Computed values

crystal & symmetry & case & functional & calculated smallest direct gap [eV] & expt. \\
\hline
Ag4SeTe & Pc & - & HSE06@PBE & 0.513 & - \\
ordered Ge$_{0.25}$Si$_{0.75}$ & P3m1, no. 156 & +1.5% biaxial strain parallel to (0001) & DFT (LDA) & 0.405 & - \\
Be3 O4 Sr1 & P-62c, no. 190 & - & revPBE & 4.229 & - \\
Cd2 Mg1 S1 Se2 & Imm2, no. 44 & - & HSE03 & 1.965 & - \\
TiGeO4 & Cmmm & -2% biaxial strain in the (100) plane & B3LYP & 3.178 & - \\
Cd5 Mg1 S6 & P3m1, no. 156 & constrained to the MgCd$_{5}$Se$_{6}$ lattice & HSE06@PBE & 1.945 & - \\
Ba1 N2 Si1 & Cmce, no. 64 & - & DFT-PBE & 2.991 & optical gap = 4.1 eV (roughly, at an unstated temperature) \\
ordered InP$_{0.8}$Sb$_{0.2}$ & I-4m2, no. 119 & -2% uniaxial strain parallel to [100] & revPBE+D3(BJ) & 0.156 & - \\
Au3 Cs1 Se2 & P-3m1, no. 164 & -2.25% equibiaxial strain in (10-10), other strain components zero & DFT-r2SCAN & 2.205 & - \\
ordered Hg$_{0.25}$Zn$_{0.75}$S & P-4m2, no. 115 & -2.4% biaxial strain parallel to (001) & DFT-PBE & 1.181 & - \\
cubic STO & - & - & GW (G0W0 from PBE) & 3.770 & smallest direct gap = 3.75 eV (perovskite, ellipsometry) \\
SnSO4 & Pnma & - & AM05 & 4.117 & - \\
CsPbSnI5 & Fmmm & - & DFT-PBE & 1.760 & - \\
Ga3AlN4 & Cm & - & DFT-PBE & 2.255 & Ga3AlN4 (alloy, P63mc): band gap = 3.95 eV (film, 106 nm, 300 K, spectroscopic ellipsometry) \\
Br1 Cl2 Na3 & P-6m2, no. 187 & +3% equibiaxial strain in (0001), other strain components zero & HSE06+D3(BJ) & 5.168 & - \\
4H-silicon carbide & - & +1.5% biaxial strain parallel to (0001) & TPSS & 3.496 & unstrained SiC (cubic, F-43m): smallest direct gap = 6.0 eV (300 K) \\